Computed values

Task: estimate the HSE06@PBE result for Al<sub>2</sub>AsP(11-20) (P3m1, trigonal) (7.9-Å-thick slab).
Answer: computed lowest direct bandgap 2.522 eV

Q: What does PBE give for the cobalt copper indium antimonide CoCuInSb (Pmn2<sub>1</sub>, orthorhombic)?
A: The lattice parameter a is 3.986 angstrom, the lattice parameter b is 5.097 angstrom and the lattice constant c is 7.136 angstrom.

Q: What does r2SCAN give for the (010) surface of TaPO (P21/c) (5.7 Å film)?
A: The CBM depth below vacuum is 4.72 eV.

Q: What does EAM (force field) give for the (11-20) facet of PdNi intermetallic (P-6m2, hexagonal) (6.6-Å-thick slab)?
A: The surface formation energy is 1.74 J/m2.

Q: What does TPSS give for a neutral Ge monovacancy (V<sub>Ge</sub>) in W<sub>2</sub>MoGe<sub>2</sub>Si<sub>4</sub> (Imm2, orthorhombic) (27-atom supercell, elemental reference states) (remark: doubtful: it includes the strain energy of another functional's geometry)?
A: The ΔE<sub>f</sub> is 2.66 eV.

Task: estimate the r2SCAN result for a neutral Sb-on-Mn antisite (Sb<sub>Mn</sub>) in half-Heusler MnPtSb (24-atom supercell, elemental reference states) (remark: doubtful: it includes the strain energy of another functional's geometry).
Answer: ΔE<sub>f</sub> 1.51 eV

Q: What does GFN1-xTB (tight binding) give for zinc-blende AlP (F-43m)?
A: The bulk modulus B is 68 GPa.
When AlP (F-43m) is measured, the bulk modulus is 95 GPa.

Q: What does PBEsol give for the (100) facet of ruthenium niobium oxide RuNbO<sub>4</sub> (Cmmm, orthorhombic) (13.0-Å-thick slab)?
A: The workfunction is 4.89 eV.

Q: What does LDA give for rocksalt titanium nitride(001) (8.3-Å-thick slab)?
A: The surface formation energy is 1.75 J/m2.

Task: estimate the PET-OMat-S (machine-learned potential) result for a substitutional N impurity at the C site (N<sub>C</sub>) in niobium indium carbide MAX phase (P6<sub>3</sub>/mmc, hexagonal) (1/8 substitution).
Answer: substitution energy E<sub>sub</sub> -0.66 eV

Task: estimate the revPBE+D3(BJ) result for a nanosheet of Ga<sub>6</sub>Te<sub>5</sub>Se (remark: doubtful: it includes the strain energy of another functional's geometry).
Answer: alloy formation energy referenced to the corresponding GaSe and GaTe sheets 4.826 meV per atom

Task: estimate the PBE result for the (11-20) surface of SnGe5 (P3m1) (8.4 Å film, hydrogen-capped).
Answer: CBM depth below vacuum 3.81 eV

Q: What does EAM (force field) give for the (010) facet of NiCu<sub>5</sub> intermetallic (C2/m, monoclinic) (7.2-Å-thick slab)?
A: The surface formation energy is 1.59 J/m2.

Q: What does PBEsol give for Pd<sub>2</sub>GeSi (Pmc2<sub>1</sub>, orthorhombic)?
A: The mean atomic volume is 15.2 Å3/atom.

Q: What does LDA give for zincblende silicon carbide(110) (H-terminated 6.2 Å slab)?
A: The computed lowest direct bandgap is 2.375 eV.
Measurements on bulk SiC (cubic, F-43m) find a smallest direct gap of 6.0 eV (300 K).

Task: estimate the PET-OMat-S (machine-learned potential) result for Cu substituting for Pb in a sheet of PbSn3O4 (1 in 4).
Answer: substitution energy E<sub>sub</sub> 1.47 eV

Task: estimate the PBEsol result for a neutral Zn interstitial in Zn3AlGaO6 (R3m) (33-atom cell, from the pure elements) (remark: doubtful: it includes the strain energy of another functional's geometry).
Answer: ΔE<sub>f</sub> 3.02 eV

Q: What does PBE give for trigonal tellurium (P3<sub>1</sub>21, trigonal)?
A: The mean atomic volume is 34.4 Å3/atom.
Experimentally, it has a volume of 33.94 Å³/atom (diffraction).

Q: What does PET-OMat-S+D3(BJ) (machine-learned potential) give for the cadmium mercury sulfide Cd<sub>4</sub>HgS<sub>5</sub> (R3m, rhombohedral)?
A: The Hill shear modulus is 16.53 GPa, the VRH-averaged elastic modulus E is 45.27 GPa, the single-crystal elastic constant C11 is 85.65 GPa, the single-crystal elastic constant C12 is 46.26 GPa, the single-crystal elastic constant C13 is 41.03 GPa and the single-crystal elastic constant C33 is 91.09 GPa.

Task: estimate the PBE result for the (110) facet of zirconium titanium silicide ZrTiSi<sub>2</sub> (Pmn2<sub>1</sub>, orthorhombic) (9.7-Å-thick slab).
Answer: workfunction 4.11 eV

Task: estimate the vdW-DF result for the (0001) surface of CoNi2 (P-3m1) (12.0 Å film) (remark: doubtful: it includes the strain energy of another functional's geometry).
Answer: surface formation energy 1.87 J/m2

Task: estimate the LDA result for chalcopyrite copper indium sulfide(110) (I-42d, tetragonal) (7.8-Å-thick slab).
Answer: ionization potential 5.22 eV
When CuInS2 (I-42d) is measured, the ionisation energy is 5.05 eV.

Task: estimate the r2SCAN result for a substitutional Sb impurity at the N site (Sb<sub>N</sub>) in h-scandium nitride (1/16 substitution).
Answer: lattice parameter a 3.795 angstrom, lattice constant c 4.602 angstrom, average of the 5 shortest interatomic distances from the doping site 2.529 angstrom and lattice volume change on a per-atom basis 7.117 %

Q: What does SevenNet-0 (machine-learned potential) give for TiTa2Al9 (C2/m)?
A: The Hill shear modulus is 26.11 GPa, the VRH-averaged elastic modulus E is 73.09 GPa, the frequency of the highest optical mode at Γ in the computed cell is 331.7 1/cm, the Poisson's ratio from the Hill-averaged bulk and shear moduli is 0.400, the longitudinal sound speed in the polycrystalline material is 5.250 km/s and the isotropic aggregate V<sub>S</sub> is 2.148 km/s.